At the r2SCAN+SOC level, Br1 F3 Sn2 (space group Cmcm) (fixed Sn2F3I cell) shows a calculated smallest direct gap of 3.260 eV. At the HSE level, K1 Na1 Rb1 Sb1 (space group F-43m) shows a calculated smallest direct gap of 0.670 eV. At the HSE level, Bi1 Cd1 I1 S2 (space group C2/m) shows a calculated smallest direct gap of 2.346 eV. At the GGA-PBEsol level, CsLiI2 (space group P4/nmm) (+3% uniaxial strain along [001]) shows a calculated smallest direct gap of 3.823 eV. At the AM05 level, Se1 Te2 Zn3 (space group P6_3mc) shows a calculated smallest direct gap of 0.764 eV. At the r²SCAN level, Ge3 O8 Pb1 (space group P2/m) shows a calculated smallest direct gap of 0.961 eV. At the B3PW91 level, Hf1 Mn1 O3 (space group R-3) shows a calculated smallest direct gap of 5.322 eV and a largest spin moment on one atom of 4.570 μB. At the r²SCAN level, Cl8 In1 K2 Tl1 (space group I-4) (under 1 GPa) shows a calculated smallest direct gap of 3.057 eV. At the r2SCAN+rVV10 level, Cd2 Pb1 Rb2 Te4 (space group C2/m) shows a calculated smallest direct gap of 1.716 eV. At the HSE level, Ba3 Lu4 O9 (space group R3) (biaxially strained by +2.4% in the (10-10) plane, cell otherwise fixed) shows a calculated smallest direct gap of 4.806 eV. Measurements on unstrained Ba3 Lu4 O9 (R3) find a band gap of 5.64 eV (powder, diffuse reflectance). At the HISS+SOC level, KC2O2 (space group C2/m) shows a calculated smallest direct gap of 4.902 eV. According to HSE, Cl2 K1 (space group I4/mmm) (fixed RbCl2 cell) has a calculated smallest direct gap of 4.471 eV. According to WC, Cs1 La1 S2 (space group R-3m) has a calculated smallest direct gap of 2.592 eV. At the mBJ level, In3 Ru1 (space group P4_2/mnm) (uniaxial strain ε = +1.6% along [110]) shows a calculated smallest direct gap of 0.653 eV. According to B3PW91, wurtzite CdS (space group P63mc) (+1% biaxial strain in the (11-20) plane) has a calculated smallest direct gap of 2.232 eV. In the lab, unstrained CdS (P63mc) shows a band gap of 2.4 eV (295 K). At the HSE level, KSbS (space group P21/m) shows a calculated smallest direct gap of 1.049 eV. According to HISS, La2 Mg1 O6 Sn1 (space group R-3) has a calculated smallest direct gap of 7.236 eV. According to r²SCAN, Ca3 S1 Te2 (space group P-3m1) (fixed Sr3STe2 cell) has a calculated smallest direct gap of 2.642 eV. At the HSE level, Al1 B1 N2 (space group Pmn2_1) (under 4 GPa) shows a calculated smallest direct gap of 6.089 eV. At the HSE level, ordered Hg0.5Zn0.5S (space group Pna2_1) (under biaxial strain of -1% in the (001) plane) shows a calculated smallest direct gap of 1.707 eV, an energy relative to the unstrained cell of 1.765 meV/atom and a mean in-plane stress, positive in tension of -1.252 GPa. According to HSE, ordered Sn0.1Ge0.2Si0.7 (space group R3m) has a calculated smallest direct gap of 0.852 eV and a hole mass (harmonic mean over directions) of 0.215 m_e. At the HSE level, Mg1 S2 Se1 Zn2 (space group Imm2) shows a calculated smallest direct gap of 3.235 eV. According to HSE, hexagonal diamond Si (space group P63/mmc) (+1.5% biaxial strain in the (0001) plane) has a calculated smallest direct gap of 1.438 eV. Experiment gives unstrained Si (phase not stated) a smallest direct gap of 3.4 eV (4 K). At the HSE level, Al2 Cd1 Se1 Te3 (space group P1) shows a calculated smallest direct gap of 2.502 eV. According to HSE, As1 Mg1 P1 Sn1 (space group R3m) (fixed CdSnPAs cell) has a calculated smallest direct gap of 0.319 eV. According to HSE, As1 Fr1 Na2 S4 (space group I-42m) (biaxially strained by +2.25% in the (100) plane, cell otherwise fixed) has a calculated smallest direct gap of 3.356 eV. According to HISS+SOC, LuScAu2O6 (space group P2/m) (on the lattice of ScGaAu2O6) has a calculated smallest direct gap of 3.275 eV. At the LAK level, As1 Ga3 In1 P3 (space group R3m) (under biaxial strain of -1.5% in the (0001) plane) shows a calculated smallest direct gap of 1.207 eV. According to HSE06+D3(BJ), MgAu2F8 (space group C2/m) (-4.5% biaxial strain in the (001) plane, other dimensions held) has a calculated smallest direct gap of 4.100 eV, an energy relative to the unstrained cell of 29.52 meV/atom and a mean in-plane stress, positive in tension of -8.632 GPa. According to GGA-PBEsol, Ca1 O6 Sn1 Y2 (space group R3) (biaxially strained by +4.5% in the (10-10) plane, cell otherwise fixed) has a calculated smallest direct gap of 3.178 eV. At the r²SCAN level, ordered Mg0.5Hg0.5S (space group C2/m) shows a calculated smallest direct gap of 2.517 eV. According to HSE, YSF (space group Pnma) has a calculated smallest direct gap of 4.483 eV.